Simulation summary

γ-CuTi-type ZrAg (at 6 GPa) was studied in optB88-vdW, where its V/N equals 19 Å³/atom. When ZrAg (P4/nmm) at ambient pressure is measured, the volume is 19.85 Å³/atom (diffraction).
rock-salt NaCl (Fm-3m) was studied in PBEsol, where its V/N equals 22 Å³/atom. In experiments on NaCl (Fm-3m), the volume is 22.42 Å³/atom (295 K, diffraction).
Within LDA, perovskite CsCdF3 (+2% biaxial strain in the (001) plane, other dimensions held) is found to have an electron effective mass of 0.39 m₀.
Within rev-vdW-DF2, MoRuSi (F-43m, cubic) is found to have an enthalpy of formation of -0.2 eV per atom.
NaTlO2 (R-3m) was studied in PET-MAD-S 1.6 (machine-learned potential), where its lattice thermal conductivity at 300 K, averaged over x, y and z equals 5.652 W m-1 K-1, its κ_lat ⊥ c at 300 K equals 6.446 W m-1 K-1, its c-axis κ_lat at 300 K equals 4.065 W m-1 K-1 and its average lattice thermal conductivity of the isotopically pure crystal at 300 K equals 5.659 W m-1 K-1.
Within PBEsol, Ti3AlGe (Pm-3m, cubic) (remark: without LO-TO splitting) is found to have a top zone-centre optical mode of 496 1/cm.
fcc Ti was studied in r²SCAN, where its V/N equals 17 Å³/atom. Experiment gives Ti (P63/mmc) a volume of 17.64 Å³/atom (diffraction).
Zr2VCN2 (P3m1) was studied in r²SCAN+rVV10, where its V/N equals 11 Å³/atom.
chalcopyrite ZnSnAs2 (I-42d, tetragonal) was studied in PBEsol, where its mass per unit volume equals 5.525 g/cm3, its ⟨dNN⟩ equals 2.495 Å, its unit-cell edge length a equals 5.846 Å, its c-axis length equals 11.75 Å and its average of the 4 shortest interatomic distances from the Sn site equals 2.625 Å. Measurements on it find a density of 5.53 g/cm³ (chalcopyrite, pycnometric) and a = 5.851, c = 11.703 Å (experimental value quoted from earlier work).
Within PBE+D3(BJ), 2H-SnS2 (P-3m1) (at 4.5 GPa) is found to have a lowest optical-branch frequency at the BZ center (negative for an imaginary mode) of 215.8 1/cm.
NiAl3 (P-6m2, hexagonal) (on the lattice of AgAl3) was studied in PBEsol, where its ⟨dNN⟩ equals 2.613 Å and its average of the 12 shortest interatomic distances from the Ni site equals 2.700 Å.
Within PBEsol, IrRhNiAl3 (P4mm, tetragonal) is found to have a V/N of 13 Å³/atom.
zinc-blende BP (F-43m) (-4.5% biaxial strain in the (111) plane, other dimensions held) was studied in r²SCAN, where its calculated E_gap equals 0.9 eV. Experiment gives unstrained BP (zinc blende, F-43m) a band gap of 2.0 eV.
Within LDA, rock-salt KBr (Fm-3m) is found to have a compression modulus of 20 GPa. In experiments on it, the bulk modulus is 15.5 GPa (298 K).
TiMo2B6 (R-3m, rhombohedral) was studied in PBEsol, where its mass per unit volume equals 6.593 g/cm3, its ⟨dNN⟩ equals 1.941 Å, its unit-cell edge length a equals 5.252 Å, its c-axis length equals 9.635 Å, its average distance d_avg from Mo to the 12 nearest atoms equals 2.375 Å and its average distance d_avg from Ti to the 12 nearest atoms equals 2.380 Å.
B2AsSb (P-4m2, tetragonal) (at 12 GPa) was studied in PBE0, where its calculated lowest direct band-gap energy E_dir equals 2.091 eV.